tetragonal Ru4W in I4/m by DFT-PBEsol (remark: without LO-TO splitting) → highest optical phonon frequency at Γ 211 cm-1
ZnH12TeO9 in R3 by DFT-PBEsol → frequency of the lowest Γ-point optical mode (negative values denote imaginary frequencies) 81.43 cm-1, average high-frequency dielectric constant 2.944, mean long-wavelength refractive index 1.716, signed birefringence (nε − nω) -0.008
cubic CoTi in Pm-3m, -3.6% uniaxial strain along [111] by DFT-PBEsol → a 2.926 Å, ρ 7.093 g/cm3, mean nearest-neighbour distance 2.451 Å, minimum distance from Ti to its nearest neighbors 2.451 Å, d_max from Ti to its first coordination shell 2.561 Å, average lateral strain 1.256 %; vs experimental value: unstrained CoTi (Pm-3m): a = 2.991 Å
tetragonal AlV2 in I4/mmm by DFT-PBEsol → D(E) averaged from about 0.2 eV below to about 0.2 eV above EF 0.899 states/eV per atom, average Fermi velocity 2.881 10⁵ m/s, GH 97.51 GPa, Hill-averaged Young's modulus 243.0 GPa, C11 253.9 GPa, C12 138.7 GPa
tetragonal AuNiPd6 in P4/mmm, spins alternating (001) planes by DFT-PBEsol → D(E) averaged from about 0.4 eV below to about 0.4 eV above EF 1.468 states/eV per atom, maximum site-projected spin moment 0.830 μ_B, total energy relative to the FM-initialised calculation 10.60 meV per Ni atom
trigonal Al4In2As3P3 in P3m1 by DFT-PBEsol → mh* (harmonic average over directions) 0.244 m_e
tetragonal Ge9Sn in I-4 by GFN1-xTB (tight binding) → D(E) averaged from about 0.2 eV below to about 0.2 eV above EF 0.018 states/eV per atom, GH 32.63 GPa, Hill-averaged Young's modulus 84.75 GPa, C11 108.8 GPa, C12 48.11 GPa, C13 53.34 GPa
Ruddlesden-Popper Zr3Ba4S10 in I4/mmm, +1.5% uniaxial strain along [110] by PBE0 → computed band gap 1.86 eV
tetragonal AlPd2Y3 in P4/mmm by SG4 → ΔEf -0.69 eV per atom
trigonal diiron silicide in P-3m1, spins ferromagnetic by OFR2 → magnetic moment 0.67 μ_B/atom
hexagonal Ni2B3 in P63/mmc by MACE-MPA-0 (machine-learned potential) (remark: doubtful: it relaxed to a cell whose proportions differ from the given one's by over 8%) → C44 129.0 GPa, VRH Poisson's ratio 0.374, polycrystalline longitudinal sound velocity 6.210 km/s, speed of sound (shear waves, polycrystal) 2.784 km/s, θD from elastic constants 462.8 K
monoclinic FeZrYGe2 in C2/m by DFT (r2SCAN) → Y-site bond length averaged over the 10 nearest neighbours 2.975 Å
tetragonal CuRuCaSi2 in I-4m2, -1.5% biaxial strain in the (001) plane by OFR2 → atomic volume 15.9 Å³/atom
Pb4H8N2S2 in C2/c by r2SCAN+rVV10 → atomic volume 16.1 Å³/atom
Sr2HfSnSe6 in P4mm by optPBE-vdW → ΔEf -1.11 eV per atom
Ti6CuTe2 in P-62m by PBEsol+DMFT → highest long-lived on-site d-electron moment in the paramagnetic (PM) phase 0.178 μ_B, max. instantaneous d moment 1.685 μ_B, mass enhancement m*/m 1.240
Hf2CN in P4/mmm by DFT (LDA) → computed band gap 0.00 eV
indium vanadate-V, +2.4% biaxial strain in the (001) plane by r2SCAN0 → computed minimum direct energy gap 4.031 eV
MgHgSe2 in P-4m2 by PET-OMat-S (machine-learned potential) → bulk modulus B 43 GPa
rhombohedral In6C3N2 in R-3m by MACE-MPA-0 (machine-learned potential) → atomic volume 17.0 Å³/atom
Ba4AsCl5 in Immm by DFT-PBEsol → bulk modulus B 28 GPa
hexagonal TlIn2RbSe4 in P-6m2 by rSCAN → mh* (harmonic average over directions) 0.782 m_e
orthorhombic SnNa2I4 in Cmmm by hybrid DFT (HSE06) → computed minimum direct energy gap 3.191 eV
rhombohedral Ga4In3Sb3As4 in R3m, -2% biaxial strain in the (10-10) plane by DFT (r2SCAN) → atomic volume 27.2 Å³/atom